crystal & symmetry & system & experimental value & functional & remark & result \\
\hline
Hf2TiSnS8 & - & sheet, +0.8% biaxial strain in its plane & - & DFT-PBEsol & - & calculated E_g (direct) 0.676 eV \\
1T-RhTe2 & - & -2.4% biaxial strain in the (0001) plane & unstrained RhTe2 (Pa-3): volume = 22.27 Å³/atom (diffraction) & DFT-PBEsol & - & average volume per atom 22.9 Å³ per atom \\
WMoSi4 & Cmmm & - & - & DFT-PBEsol & doubtful: it includes the strain energy of another functional's geometry & ΔH_f -0.49 eV per atom \\
Mg3CdZn4O8 & Pm & - & - & SevenNet-l3i5 (machine-learned potential) & - & minimum optical phonon frequency ω_min at the Γ point (imaginary modes negative) 56.28 cm-1 \\
MoTaS2Te2 & - & sheet & - & PBEsol+SOC & - & D(E) averaged from about 0.2 eV below to about 0.2 eV above E_F 0.591 states/eV per atom \\
24R-SiC & - & - & a = 3.08, c = 68 Å (27R); SiC (phase not stated): density = 3.22 g/cm³ (true density) & DFT-PBEsol & - & unit-cell parameter a 3.081 Å; c-axis lattice parameter 60.45 Å; ρ_calc 3.216 g/cm3; avg. NN distance r_NN 1.887 Å; shortest bond length from C to its first coordination sphere 1.886 Å; longest C bond length in the first coordination shell 1.894 Å \\
SnGe & P63mc & -1.2% uniaxial strain along [0001] & - & DFT (LDA) & without LO-TO splitting & maximum zone-center phonon frequency (no LO-TO splitting) 243 cm-1 \\
Zn2HfSiO6 & R3 & at 4 GPa & - & DFT (r2SCAN) & - & unit-cell parameter a 5.034 Å; c-axis lattice parameter 13.34 Å; ρ_calc 7.372 g/cm3; avg. NN distance r_NN 1.851 Å; average distance from the Si site to its 6 nearest neighbors 1.795 Å \\
IrCo2 & I4/mcm & - & - & PET-OMat-S (machine-learned potential) & - & average volume per atom 13.6 Å³ per atom \\
2H-ZnS & - & +1% uniaxial strain along [0001], other dimensions held & - & DFT-PBE & - & elastic strain energy 0.683 meV/atom; tension-positive uniaxial stress 1.314 GPa \\
PbSO4 & - & sheet & - & DFT-PBEsol & - & calculated E_g (direct) 3.917 eV \\
Ca2TiSnO6 & P4/mmm & - & - & DFT-PBEsol & doubtful & electron effective mass m* 0.63 m_0 \\
InBSb2 & R3m & at 1 GPa & - & DFT (r2SCAN) & - & average volume per atom 25.8 Å³ per atom \\
GaAl2N3 & P63mc & - & - & DFT-PBE & - & average volume per atom 11.0 Å³ per atom \\
K3Na3Cu6As4 & Cm & -2.25% biaxial strain in the (001) plane & - & PBE+D3 & - & calculated E_g (direct) 0.659 eV \\
LaAuIn & P-62m & - & - & DFT-PBE & - & C33 99.45 GPa; C44 38.74 GPa; Poisson's ratio (Voigt–Reuss–Hill average) 0.309; longitudinal sound velocity v_l (polycrystalline) 3.388 km/s; speed of sound (shear waves, polycrystal) 1.780 km/s; elastic-constant Debye temperature T_D 200.3 K \\
PtNiSi4 & R-3m & at 2.5 GPa & - & DFT-PBE & - & D(E) averaged from about 0.2 eV below to about 0.2 eV above E_F 0.323 states/eV per atom \\
PdNi3Ti2Si2 & Pmm2 & - & - & DFT-PBE & - & average volume per atom 12.9 Å³ per atom \\
HgSb3 & I4/mmm & - & - & DFT (r2SCAN) & - & average Fermi velocity 10.55 10⁵ m/s \\
Pt3Ag & Cmmm & - & Pt3Ag (Pm-3m): volume = 14.83 Å³/atom (diffraction) & DFT-PBE & - & average volume per atom 15.9 Å³ per atom \\
In3AlP2Sb2 & R3m & - & - & hybrid DFT (HSE06) & - & calculated band gap 0.00 eV \\
theta-Al2O3 & C2/m & +0.5% biaxial strain in the (001) plane & - & DFT-PBE & - & elastic strain energy 0.585 meV/atom; half-trace of the in-plane stress tensor (compression negative) 1.946 GPa \\
Eu4ZrAl15 & R-3m & - & - & PBE+U & - & average volume per atom 20.2 Å³ per atom \\
CaCu5-type LaCo5 & P6/mmm & - & saturation moment per atom = 1.22 μB & DFT (r2SCAN) & - & net magnetic moment μ 1.31 μB/atom \\
orthorhombic ZnGeN2 & Pna21 & +4.5% shear strain between [001] and [010] & - & PET-OMAD-S (machine-learned potential) & - & elastic strain energy 5.907 meV/atom; stress in shear 3.712 GPa \\
Zr2Nb3C2N3 & R3m & +1% biaxial strain in the (11-20) plane & - & PET-OMat-S (machine-learned potential) & - & elastic strain energy 3.329 meV/atom; half-trace of the in-plane stress tensor (compression negative) 4.521 GPa \\
wurtzite AlSb & P63mc & -4.5% biaxial strain in the (0001) plane, other dimensions held & unstrained AlSb (cubic): smallest direct gap = 2.3 eV (4.2 K, at the Γ point) & DFT (LDA) & - & calculated E_g (direct) 1.624 eV \\
CsBiF6 & R-3 & -1% biaxial strain in the (0001) plane & unstrained CsBiF6 (R-3): volume = 18.78 Å³/atom (diffraction) & PET-OMat-S (machine-learned potential) & - & average volume per atom 20.7 Å³ per atom \\
SnSi2Ge3 & I-4m2 & - & - & AM05 & without LO-TO splitting & maximum zone-center phonon frequency (no LO-TO splitting) 386 cm-1 \\
HfTi3VN5 & R3m & - & - & DFT-PBEsol & - & D(E) averaged from about 0.2 eV below to about 0.2 eV above E_F 0.486 states/eV per atom \\
Ge2SiN4 & P21/m & +1.6% biaxial strain in the (001) plane & - & DFT (LDA) & - & longest Ge bond length in the first coordination shell 1.855 Å; out-of-plane strain ε_⊥ for the (001) orientation -1.256 % \\
In4Ga4SSe7 & P3m1 & - & - & PBE+D3(BJ) & - & electron effective mass m* 0.09 m_0 \\